We ran LDA on a sheet of ordered In0.5Ga0.5S (in the InGaSe2 lattice) and found that its electron affinity is 4.96 eV.
We ran PET-OMat-S+D3(BJ) (machine-learned potential) on Ga12P6As3BiSb2 in P1 and found that its formation energy is -0.22 eV per atom.
When a sheet of Cu2WS4 (copper tungsten sulfide) (in-plane uniaxial ε = +2%, ⊥ shortest lattice translation) is calculated with PW91+U, the electron affinity is 4.27 eV.
We ran PBE on ordered Ga1.5Al0.5O3 in Cm, monoclinic (+1.6% [010] uniaxial strain) and found that its volume is 10.7 Å³ per atom.
When Mo2TaSc in P2/m, monoclinic (under biaxial strain of -2% in the (001) plane) is calculated with LDA, the density of states within about 0.2 eV of the Fermi level is 0.916 states/eV per atom and the mean Fermi velocity is 4.279 10⁵ m/s.
We ran r2SCAN on MnTiO3 (manganese metatitanate) in R3c, rhombohedral (remark: doubtful) and found that its hole mass (harmonic mean over directions) is 4.465 m_e.
When ordered In0.5Al0.5P in P3m1, trigonal (in the GaAlP2 lattice) is calculated with GW (G0W0@PBEsol), the theoretical smallest direct gap is 2.677 eV. Experimentally, In0.5Al0.5P (alloy, F-43m) has a smallest direct gap of 2.69 eV (film, 5 K).
We ran r2SCAN on ordered Ge0.125Si0.875C in Cm, monoclinic and found that its volume is 10.5 Å³ per atom.
We ran rev-vdW-DF2 on ordered GeS0.25Se0.75 in Pm, monoclinic (+1% biaxial strain parallel to (001), zero out-of-plane strain) and found that its electron effective mass is 0.26 electron masses.
We ran MACE-MPA-0 (machine-learned potential) on TaTi2HfO8 in Pm, monoclinic (remark: without LO-TO splitting) and found that its highest zone-center phonon is 710 cm⁻¹.
When WSnO5 in Pm, monoclinic is calculated with r2SCAN (remark: doubtful), the hole mass (harmonic mean over directions) is 2.091 m_e.
We ran MACE-MPA-0 (machine-learned potential) on MoTiSr2Te6 in P-3m1, trigonal (remark: doubtful: it relaxed to a cell whose proportions differ from the given one's by over 8%) and found that its formation energy is -0.78 eV per atom.
When FeCo in Pm-3m, cubic is calculated with SCAN, the density of states within about 0.2 eV of the Fermi level is 0.389 states/eV per atom, the spin polarisation near the Fermi level is -26.64 % and the largest spin moment on one atom is 3.008 μB. As measured, FeCo (Pm-3m) has an ordered moment of 2.9 μB (for Fe).
When CdSnO3 (cadmium metastannate) in Cm, monoclinic is calculated with HSE06@PBE, the theoretical smallest direct gap is 1.650 eV. As measured, CdSnO3 (Pnma) has an optical gap of 3.0 eV (at an unstated temperature).
When ordered Sn0.5Ge0.5S in P1, triclinic is calculated with PBEsol (remark: doubtful: it includes the strain energy of another functional's geometry), the formation energy is -0.40 eV per atom.
We ran PET-OMat-S (machine-learned potential) on HfSi5C3Ge3 in Pm (remark: without LO-TO splitting) and found that its highest zone-center phonon is 811 cm⁻¹.